DFT results

compound & space group & case & functional & remark & result & measured \\
\hline
trigonal TiSn$_{2}$Se$_{6}$ & P$\bar{3}$m1, No. 164 & Sb dopant on a Sn site (Sb$_\text{Sn}$), site fraction 1/8 & PBE+D3(BJ) & - & lattice constant a 3.733 Å; lattice constant c 18.00 Å; mean distance from the doped site to its 6 nearest neighbours 2.736 Å; change in volume per atom 0.443 % & - \\
HfSn$_{2}$S$_{5}$Se & - & P dopant on a S site (P$_\text{S}$) (site 3 of 5) in a sheet, 20% P-doped & DFT (PBEsol) & - & lattice constant a 3.601 Å; lattice constant b 18.90 Å; height between the outermost atoms 3.683 Å; mean distance from the doped site to its 3 nearest neighbours 2.644 Å; change in area per atom -2.114 % & - \\
AlB2-type YB2 & P6/mmm & under -1% of biaxial strain in the (0001) plane & DFT (PBE) & - & lattice constant a 3.263 Å; lattice constant c 3.873 Å & unstrained YB2 (hexagonal, P6/mmm): a = 3.298, c = 3.843 Å \\
trigonal ordered WSe$_{1.5}$Te$_{0.5}$ & P3m1, No. 156 & P dopant on a Te site (P$_\text{Te}$), 11.1% P-doped & PBE+D3(BJ) & - & lattice constant a 3.326 Å; lattice constant c 12.96 Å; mean distance from the doped site to its 3 nearest neighbours 2.440 Å; change in volume per atom -0.862 % & - \\
tetragonal Au & I4/mmm, No. 139 & substitutional Mn atom (Mn$_\text{Au}$), biaxial ε$_{∥}$ = +1.6% on (001), doping level 1/27 & DFT (PBEsol) & - & lattice constant a 2.931 Å; lattice constant c 3.920 Å; mean distance from the doped site to its 12 nearest neighbours 2.830 Å; change in volume per atom -1.022 % & - \\
hexagonal MgY$_{2}$C$_{2}$ & P$\bar{6}$m2, No. 187 & Ag dopant on a Mg site (Ag$_\text{Mg}$), site fraction 1/7 & DFT (PBEsol) & - & lattice constant a 3.722 Å; lattice constant c 7.430 Å; mean distance from the doped site to its 3 nearest neighbours 2.164 Å; change in volume per atom -0.305 % & - \\
W4S3Se5 & P3m1 & - & PBE+D3(BJ) & - & lattice constant a 3.229 Å; lattice constant c 25.07 Å & - \\
InGaAlN3 & P3m1 & C substituting for N (next to 1 Al and 3 Ga), 16.7% C & DFT (PBEsol) & - & lattice constant a 3.264 Å; lattice constant c 16.40 Å; mean distance from the doped site to its 4 nearest neighbours 2.029 Å; change in volume per atom 1.843 % & - \\
monoclinic ordered In$_{0.2}$Ga$_{0.4}$Al$_{0.4}$As & Cm, No. 8 & - & DFT (PBE) & - & lattice constant a 13.66 Å; lattice constant b 4.126 Å; lattice constant c 10.10 Å; density 4.574 g/cm³; mean distance to the nearest neighbour 2.500 Å; β of the conventional cell 119.4 ° & - \\
triclinic ordered SnSi$_{1.5}$Ge$_{1.5}$C & P1, No. 1 & Ga dopant on a Sn site (Ga$_\text{Sn}$) (site 1 of 2), site fraction 1/6 & DFT (r2SCAN) & - & lattice constant a 3.638 Å; lattice constant b 5.390 Å; lattice constant c 9.898 Å; mean distance from the doped site to its 2 nearest neighbours 2.083 Å; change in volume per atom -1.968 % & - \\
trigonal Ge$_{6}$SiC & P3m1, No. 156 & Mn dopant on a Si site (Mn$_\text{Si}$), site fraction 1/4 & DFT (PBE) & - & lattice constant a 3.835 Å; lattice constant c 12.86 Å; mean distance from the doped site to its 4 nearest neighbours 2.401 Å; change in volume per atom 0.084 % & - \\
stishovite (SiO2) & P42/mnm & P substituting for O, 1 in 16 & DFT (PBEsol) & - & lattice constant a 4.337 Å; lattice constant c 2.735 Å; mean distance from the doped site to its 3 nearest neighbours 2.079 Å; change in volume per atom 8.887 % & - \\
monoclinic ordered W$_{0.25}$Mo$_{0.75}$S$_{2}$ & Pm, No. 6 & - & PBE+D3(BJ) & - & lattice constant a 7.016 Å; lattice constant b 3.154 Å; lattice constant c 9.436 Å; density 5.851 g/cm³; mean distance to the nearest neighbour 2.399 Å; β of the conventional cell 98.21 ° & - \\
trigonal Cd$_{5}$HgS$_{6}$ & P3m1, No. 156 & P dopant on a S site (P$_\text{S}$) (site 1 of 6), site fraction 1/18 & DFT (PBEsol) & - & lattice constant a 4.121 Å; lattice constant c 20.25 Å; mean distance from the doped site to its 4 nearest neighbours 2.486 Å; change in volume per atom 0.004 % & - \\
rhombohedral InScZnO$_{4}$ & R3m, No. 160 & Al dopant on an In site (Al$_\text{In}$), site fraction 1/4 & DFT (PBEsol) & - & lattice constant a 3.357 Å; lattice constant c 26.19 Å; mean distance from the doped site to its 6 nearest neighbours 2.018 Å; change in volume per atom -2.923 % & - \\
Li2ZrTeO6 & R3 & - & DFT (r2SCAN) & - & lattice constant a 5.159 Å; lattice constant c 13.90 Å & a = 5.172, c = 13.847 Å (diffraction) \\
alpha-CuInSe$_{2}$ & - & Zn dopant on an In site (Zn$_\text{In}$), site fraction 1/8 & DFT (r2SCAN) & - & lattice constant a 5.758 Å; lattice constant c 11.66 Å; mean distance from the doped site to its 4 nearest neighbours 2.474 Å; change in volume per atom -1.750 % & - \\
cubic CoRuAl$_{2}$ & Fm$\bar{3}$m, No. 225 & - & DFT (PBE) & - & lattice constant a 5.869 Å & - \\
L12 HfIr$_{3}$ & - & - & DFT (PBEsol) & - & lattice constant a 3.921 Å; density 20.80 g/cm³; mean distance to the nearest neighbour 2.772 Å; shortest distance between two atoms 2.772 Å & a = 3.926 Å (diffraction) \\
triclinic Cd$_{8}$Zn$_{3}$HgS$_{2}$Se$_{10}$ & P1, No. 1 & Sb dopant on a Se site (Sb$_\text{Se}$) (site 4 of 10), site fraction 1/10 & DFT (PBE) & - & lattice constant a 8.210 Å; lattice constant b 8.448 Å; lattice constant c 11.21 Å; mean distance from the doped site to its 4 nearest neighbours 2.701 Å; change in volume per atom 1.651 % & - \\
orthorhombic MoPt$_{2}$Si$_{3}$ & Pmc2$_{1}$, No. 26 & - & DFT (PBE) & - & lattice constant a 3.507 Å; lattice constant b 9.252 Å; lattice constant c 5.531 Å & a = 3.484, b = 9.151, c = 5.482 Å (293 K, diffraction, on the paper's own axes) \\
1T-PdTe$_{2}$ & - & - & DFT (PBEsol) & - & lattice constant a 4.035 Å; lattice constant c 5.087 Å; density 8.370 g/cm³; mean distance to the nearest neighbour 2.697 Å; shortest distance between two atoms 2.697 Å & a = 4.04 Å (CdI2 type), density = 8.3 g/cm³ (Cd(OH)2 (C6) type, single crystal, X-ray density) \\
TaNb2N3 & P-6m2 & - & DFT (r2SCAN) & - & lattice constant a 2.947 Å; lattice constant c 8.641 Å & - \\
tetragonal CdCuF$_{4}$ & I4/mcm, No. 140 & - & DFT (PBE) & - & lattice constant a 5.449 Å; lattice constant c 10.42 Å & a = 5.328, c = 10.32 Å (293 K, diffraction) \\
trigonal Cd$_{3}$S$_{2}$Se & P3m1, No. 156 & - & DFT (PBE) & - & lattice constant a 4.256 Å; lattice constant c 10.44 Å; density 4.871 g/cm³; mean distance to the nearest neighbour 2.586 Å; shortest distance between two atoms 2.565 Å & - \\
O3-type NaCrS2 & R-3m & I substituting for S, 1 in 14 & DFT (r2SCAN) & - & lattice constant a 3.631 Å; lattice constant c 19.53 Å; mean distance from the doped site to its 3 nearest neighbours 2.824 Å; change in volume per atom 4.021 % & - \\
hexagonal LaCuSi & P6$_{3}$/mmc, No. 194 & Zn dopant on a Si site (Zn$_\text{Si}$), site fraction 1/8 & DFT (PBEsol) & - & lattice constant a 4.190 Å; lattice constant c 8.224 Å; mean distance from the doped site to its 3 nearest neighbours 2.522 Å; change in volume per atom 0.581 % & - \\
cubic DyNiSb & F$\bar{4}$3m, No. 216 & - & DFT (PBEsol) & - & lattice constant a 6.266 Å; density 9.258 g/cm³; mean distance to the nearest neighbour 2.713 Å; shortest distance between two atoms 2.713 Å & a = 6.308 Å (diffraction) \\
rhombohedral MgZn$_{2}$O$_{3}$ & R3, No. 146 & Ga dopant on a Zn site (Ga$_\text{Zn}$) (site 2 of 2), site fraction 1/8 & DFT (r2SCAN) & - & lattice constant a 5.652 Å; lattice constant c 15.60 Å; mean distance from the doped site to its 4 nearest neighbours 1.894 Å; change in volume per atom 1.224 % & - \\
monoclinic ordered SnS$_{0.5}$Se$_{1.5}$ & Pc, No. 7 & - & r2SCAN+D3(BJ) & - & lattice constant a 6.168 Å; lattice constant b 7.572 Å; lattice constant c 6.551 Å; density 5.496 g/cm³; mean distance to the nearest neighbour 2.643 Å; β of the conventional cell 90.06 ° & - \\
orthorhombic Na$_{2}$CrO$_{4}$ & Cmcm, No. 63 & - & DFT (r2SCAN) & doubtful & lattice constant a 5.842 Å; lattice constant b 9.152 Å; lattice constant c 7.085 Å & a = 5.862, b = 9.251, c = 7.145 Å (diffraction, on the paper's own axes) \\
rhombohedral ordered Ge$_{0.3}$Si$_{0.7}$ & R3m, No. 160 & - & DFT (PBE) & - & lattice constant a 3.929 Å; lattice constant c 48.11 Å & - \\